Computed values

| Formula | Space group | System | experimental value | Theory | Volume per atom [Å³/atom] |
|---|---|---|---|---|---|
| LaRh₂Ge₂ | No. 139 | - | - | r2SCAN | 18.7 |
| zinc-blende cuprous bromide | - | - | volume 23.03 Å³/atom (diffraction) | rSCAN | 22.8 |
| ordered AlP₀.₅As₀.₅ | No. 115 | - | - | PBEsol | 21.6 |
| hcp hafnium | No. 194 | ε_biax = +1% in the (0001) plane | unstrained Hf (P63/mmc): volume 22.35 Å³/atom (diffraction) | PBEsol | 21.9 |